Calculated properties

| compound | space group | functional | remark | result | expt. |
|---|---|---|---|---|---|
| CrB-type CaSi | #63 | DFT (PBEsol) | - | lattice constant a 4.481 Å; lattice constant b 10.65 Å; lattice constant c 3.866 Å; density 2.453 g/cm³; mean distance to the nearest neighbour 2.742 Å | a = 4.59, b = 10.795, c = 3.91 Å (diffraction, on the paper's own axes), density = 2.32 g/cm³ (orthorhombic) |
| SnGe2O3 | #139 | DFT (PBEsol) | without LO-TO splitting | top optical phonon 546 cm-1 | - |